First-principles data

[LDA (VWN)] L12 PtNi₃: net magnetic moment μ = 0.52 μB/atom [lab value: saturation moment per atom = 0.415 μB (Cu3Au type, 0 K, ordered state)]
[DFT (PBEsol)] orthorhombic Co₂RhRu (Cmmm, No. 65), +1.6% biaxial strain in the (001) plane, other dimensions held: net magnetic moment μ = 0.53 μB/atom
[SCAN] cubic Co₄NbTa (F-43m, No. 216) (remark: doubtful: it includes the strain energy of another functional's geometry): enthalpy of formation = -0.11 eV/atom
[MACE-MPA-0 (machine-learned potential)] InGaAl2P4 (R3m), +0.75% biaxial strain in the (10-10) plane: volume = 22.4 Å³/atom
[DFT-LDA] hexagonal GaS (P6₃/mmc, No. 194), started as NiAs type: D(E) averaged from about 0.2 eV below to about 0.2 eV above EF = 0.273 states/eV per atom, ⟨vF⟩ = 8.550 10⁵ m/s, energy relative to the P63mc phase = 201.0 meV per atom
[DFT (PBEsol)] FeCoB2 (Pmn21), +0.75% biaxial strain in the (010) plane: net magnetic moment μ = 0.25 μB/atom
[revPBE+D3(BJ)] trigonal Al₃As₂Sb (P3m1, No. 156): enthalpy of formation = -0.22 eV/atom
[WC] Mn2FeTe3 (R32): D(E) averaged from about 0.4 eV below to about 0.4 eV above EF = 1.035 states/eV per atom, spin polarisation near the Fermi level = -41.32 %, largest atomic spin magnetic moment = 3.574 Bohr magnetons
[DFT-LDA] hexagonal LaLi₄Rb (P6/mmm, No. 191): volume = 33.0 Å³/atom
[SevenNet-l3i5 (machine-learned potential)] cubic RuSnBa₂O₆ (Fm-3m, No. 225): enthalpy of formation = -1.91 eV/atom
[GFN1-xTB (tight binding)] monoclinic Mo₂W₂S₅Se₃ (Pm, No. 6), -2.4% uniaxial strain along [100]: volume = 17.7 Å³/atom
[DFT (PBE)] orthorhombic HgSrOTe (Cmcm, No. 63): volume = 29.4 Å³/atom
[MACE-MPA-0 (machine-learned potential)] hexagonal Ni₂SSe (P-6m2, No. 187): elastic stiffness constant C44 = 3.25 GPa
[PET-MAD-S 1.6+D3(BJ) (machine-learned potential)] tetragonal K₂SbNbO₆ (P4/mmm, No. 123), at 5 GPa: volume = 12.2 Å³/atom
[DFT (PBEsol)] B2 RuZr (Pm-3m): volume = 16.9 Å³/atom [lab value: volume = 17.21 Å³/atom (diffraction)]
[WC] monoclinic SnSi₅C₂Ge₄ (Pm, No. 6), -1% biaxial strain in the (001) plane (remark: doubtful): D(E) averaged from about 0.4 eV below to about 0.4 eV above EF = 0.204 states/eV per atom
[PET-OMat-S (machine-learned potential)] tetragonal Al₂Co₂Ti (I4/mmm, No. 139), -1% biaxial strain in the (001) plane: elastic strain energy = 0.896 meV per atom, mean in-plane stress σ∥ (positive = tensile) = -1.131 GPa
[DFT (PBEsol)] hexagonal Sn₂W (P6₄22, No. 181): volume = 19.1 Å³/atom
[DFT (r2SCAN)] tetragonal V₂CoNa₂O₇ (P-42₁m, No. 113): net magnetic moment μ = 0.25 μB/atom
[PET-OMAD-S (machine-learned potential)] orthorhombic ZrHfSi₂O₈ (C222, No. 21), -1% uniaxial strain along [100]: elastic strain energy = 0.688 meV per atom, uniaxial stress σ (positive in tension) = -1.914 GPa
[PET-OMat-S (machine-learned potential)] tetragonal Co₇Cu (P4/mmm, No. 123): VRH shear modulus G = 87.59 GPa, polycrystalline Young's modulus (Hill) = 225.9 GPa, elastic stiffness constant C11 = 243.8 GPa, elastic stiffness constant C12 = 142.4 GPa, elastic stiffness constant C13 = 149.2 GPa, elastic stiffness constant C33 = 242.0 GPa
[DFT-LDA] Y2ScInN4 (C2/m), -2.4% uniaxial strain along [001]: elastic strain energy = 6.698 meV per atom, uniaxial stress σ (positive in tension) = -7.041 GPa
[DFT (PBEsol)] monoclinic Sn₃Ge₄SeTe₆ (Cm, No. 8), -3% biaxial strain in the (001) plane: elastic strain energy = 8.193 meV per atom, mean in-plane stress σ∥ (positive = tensile) = -1.711 GPa
[DFT-LDA] tetragonal PtGe₃Se₃Te (P4/mmm, No. 123), -2% uniaxial strain along [110] (remark: doubtful): D(E) averaged from about 0.2 eV below to about 0.2 eV above EF = 0.256 states/eV per atom